Calculated properties

| Crystal | Symmetry | System | Theory | Remark | Result | observed |
|---|---|---|---|---|---|---|
| trigonal BaSi2 | P-3m1 | at 1 GPa | PET-OMAD-S (machine-learned potential) | - | volume 24 Å³ per atom | BaSi2 (P-3m1) at ambient pressure: volume 25.20 Å³/atom (diffraction) |
| LiHg2TlSeS3 | Cm | - | DFT-PBEsol | - | volume 25 Å³ per atom | - |
| TiTaSnSe6 | P3m1 | - | r²SCAN+D3(BJ) | - | formation energy -0.8 eV per atom | - |
| hexagonal TiPdPt | P63/mmc | - | DFT-HSE06 | - | calculated band gap 0.0 eV | - |
| trigonal RbCaSbCl6 | P312 | - | DFT-HSE06 | - | lowest optical phonon at the zone centre (negative if imaginary) 34.74 cm⁻¹ | - |
| trigonal Si5Sn | P3m1 | - | DFT (LDA) | doubtful: the gap is so narrow that the bands may be crossed or inverted | calculated band gap 0.1 eV | - |
| TaCoRh | C2/m | - | DFT-r2SCAN | - | lowest optical phonon at the zone centre (negative if imaginary) 109.4 cm⁻¹ | - |
| Ca3PBr3 | Pm-3m | -0.5% uniaxial strain along [001] | PET-OMat-S (machine-learned potential) | - | energy relative to the unstrained cell 0.192 meV/atom; uniaxial stress, positive in tension -0.418 GPa | - |
| monoclinic Au2MgSiO4 | C2/m | - | DFT-r2SCAN | doubtful | mean electronic relative permittivity 7.801; long-wavelength refractive index (mean over directions) 2.793 | - |
| hexagonal Zr3In | P63/mmc | - | DFT-HSE06 | - | calculated band gap 0.0 eV | - |
| monoclinic ordered CuBTe1.5S0.5 | C2 | - | AM05 | - | calculated band gap 0.8 eV | - |
| HfPt2Ga | P63/mmc | +1.5% biaxial strain in the (11-20) plane, other dimensions held | DFT-PBEsol | - | lowest optical phonon at the zone centre (negative if imaginary) 58.59 cm⁻¹ | - |